{"compound": "rhombohedral O6 Si1 Sn1 Zn2", "space_group": "No. 146", "method": "MACE-MPA-0 (machine-learned potential)", "ΔHf [eV per atom]": -1.93}
{"compound": "wurtzite gallium arsenide", "system": "uniaxially strained by +1.5% along [0001]", "method": "DFT-r2SCAN", "calculated energy band gap [eV]": 0.80, "experimental value": "unstrained GaAs (zincblende, F-43m): band gap = 1.43 eV"}
{"compound": "orthorhombic Ag1 Au1 S1", "space_group": "No. 63", "system": "+0.75% equibiaxial strain in (001)", "method": "DFT-PBEsol", "volume per atom [Å³ per atom]": 20.0}
{"compound": "rhombohedral Ir1 Ni1 O6 Sr3", "space_group": "No. 167", "method": "DFT-r2SCAN", "magnetic moment [μB/atom]": 0.27}
{"compound": "HfZr4AlN6", "space_group": "Pm", "method": "DFT-r2SCAN", "remark": "doubtful: it includes the strain energy of another functional's geometry", "ΔHf [eV per atom]": -1.81}
{"compound": "orthorhombic Br1 N1 V1", "space_group": "No. 65", "system": "under an applied pressure of 6 GPa", "method": "HSEsol", "calculated energy band gap [eV]": 0.00}
{"compound": "anatase-type tin dioxide", "method": "rigid-ion Morse (force field)", "remark": "without LO-TO splitting", "highest phonon wavenumber at q = 0 (without LO–TO splitting) [cm-1]": 773, "experimental value": "SnO2 (rutile, P42/mnm): highest zone-centre phonon = 782 cm⁻¹ (single crystal, B2g)"}
{"compound": "trigonal ordered Cd₀.₅Zn₀.₅Se", "space_group": "No. 156", "system": "in the CdZnS₂ lattice", "method": "DFT-PBE", "Voigt–Reuss–Hill shear modulus [GPa]": 7.79, "Young's modulus E in the Hill approximation [GPa]": 22.71, "stiffness matrix element C11 [GPa]": 100.8, "stiffness matrix element C12 [GPa]": 87.43, "stiffness matrix element C13 [GPa]": 76.07}
{"compound": "monoclinic ordered Si₀.₅Ge₂.₅N₄", "space_group": "No. 6", "system": "uniaxially strained by +0.75% along [001]", "method": "DFT-PBEsol", "total energy per atom referenced to zero strain [meV atom⁻¹]": 0.472, "axial stress under uniaxial loading (tensile positive) [GPa]": 1.677}
{"compound": "rhombohedral ordered Mg₀.₇₅Zn₀.₂₅O", "space_group": "No. 166", "method": "AM05", "ΔHf [eV per atom]": -2.42}
{"compound": "rhombohedral Al1 Ga1 O3", "space_group": "No. 155", "system": "+0.5% equibiaxial strain in (0001)", "method": "PET-OMAD-S (machine-learned potential)", "volume per atom [Å³ per atom]": 9.2}
{"compound": "willemite-II silicon nitride", "method": "DFT-PBEsol", "remark": "without LO-TO splitting", "highest phonon wavenumber at q = 0 (without LO–TO splitting) [cm-1]": 921, "experimental value": "Si3N4 (beta, P63/m): highest zone-centre phonon = 1045 cm⁻¹ (ceramic, 300 K, micro-Raman)"}
{"compound": "Na3NbO8", "space_group": "I-42m", "method": "WC", "remark": "doubtful", "hole conductivity effective mass (directional harmonic mean) [m₀]": 4.759}
{"compound": "trigonal Al1 As1 Ga2 P2", "space_group": "No. 156", "method": "GFN1-xTB (tight binding)", "incompressibility [GPa]": 64}
{"compound": "rhombohedral ordered Hg₀.₅Zn₀.₅Te", "space_group": "No. 160", "system": "+3% equibiaxial strain in (0001), other strain components zero", "method": "PET-OMAD-S (machine-learned potential)", "remark": "without LO-TO splitting", "highest phonon wavenumber at q = 0 (without LO–TO splitting) [cm-1]": 164}
{"compound": "Ag2InSb", "space_group": "I4/mmm", "system": "at 4 GPa", "method": "DFT-PBEsol", "volume per atom [Å³ per atom]": 19.9}
{"compound": "monoclinic C1 Cr1 N1 Ti1", "space_group": "No. 8", "method": "DFT (LDA)", "average DOS within approximately ±0.4 eV of the Fermi level [states/eV per atom]": 0.557, "largest local magnetic moment (spin contribution) [μB]": 1.240}
{"compound": "PbZnSnSe4", "space_group": "I-4", "system": "+2% uniaxial strain along [001]", "method": "DFT-PBEsol", "total energy per atom referenced to zero strain [meV atom⁻¹]": 0.726, "axial stress under uniaxial loading (tensile positive) [GPa]": 0.431}
{"compound": "PbGeAs2", "system": "sheet, on the lattice of PbSiAs2", "method": "DFT (LDA)", "average DOS within approximately ±0.2 eV of the Fermi level [states/eV per atom]": 0.201}
{"compound": "Mg7SeTe6", "space_group": "R-3m", "system": "-1.2% biaxial strain in the (0001) plane", "method": "DFT-PBE", "CBM effective mass [m₀]": 0.22}
{"compound": "MgTaNbO6", "space_group": "P-421m", "system": "-0.8% uniaxial strain along [001]", "method": "DFT-r2SCAN", "calculated direct band gap [eV]": 2.872}
{"compound": "CdHgSTe", "space_group": "R3m", "system": "+3% biaxial strain in the (0001) plane", "method": "DFT-HSE06", "calculated energy band gap [eV]": 0.23}
{"compound": "germanium selenide", "system": "2D form", "method": "DFT-PBE", "CBM effective mass [m₀]": 0.09}
{"compound": "trigonal Sn1 Te4 Zr1", "space_group": "No. 164", "method": "PET-OMat-S (machine-learned potential)", "remark": "doubtful: it includes the strain energy of another functional's geometry", "ΔHf [eV per atom]": -0.49}
{"compound": "NbWTi2O8", "space_group": "Immm", "system": "+1.5% uniaxial strain along [100]", "method": "DFT-r2SCAN", "average DOS within approximately ±0.4 eV of the Fermi level [states/eV per atom]": 0.535, "total energy per atom referenced to zero strain [meV atom⁻¹]": 2.144, "axial stress under uniaxial loading (tensile positive) [GPa]": 3.976}
{"compound": "magnesium oxide", "system": "+3% equibiaxial strain in (111)", "method": "DFT-PBE", "volume per atom [Å³ per atom]": 10.3, "experimental value": "unstrained MgO (Fm-3m): volume = 9.34 Å³/atom (diffraction)"}
{"compound": "HfO2", "space_group": "Pca21", "system": "at 5 GPa", "method": "DFT-r2SCAN", "calculated energy band gap [eV]": 5.00, "experimental value": "HfO2 (phase not stated) at ambient pressure: band gap = 5.8 eV (approximate)"}
{"compound": "Hf3ZrSe5Te3", "space_group": "Pm", "system": "-4.5% biaxial strain in the (001) plane, other dimensions held", "method": "r2SCAN+rVV10", "total energy per atom referenced to zero strain [meV atom⁻¹]": 43.85, "average in-plane stress (tensile positive) [GPa]": -6.265}
{"compound": "trigonal As1 Ga5 In1 P5", "space_group": "No. 156", "method": "DFT-PBE", "remark": "doubtful", "direction-averaged optical dielectric constant": 11.48}
{"compound": "orthorhombic Al1 Ga6 Sb7", "space_group": "No. 44", "system": "under an applied pressure of 6 GPa", "method": "DFT-r2SCAN", "calculated energy band gap [eV]": 0.92}
{"compound": "aluminum antimonide", "method": "DFT-r2SCAN", "ΔHf [eV per atom]": -0.26, "experimental value": "formation enthalpy = -50.2 kJ/mol, or -0.26 eV/atom"}
{"compound": "trigonal Mo2 Se1 Te7 W2", "space_group": "No. 156", "method": "PW91", "calculated direct band gap [eV]": 0.693}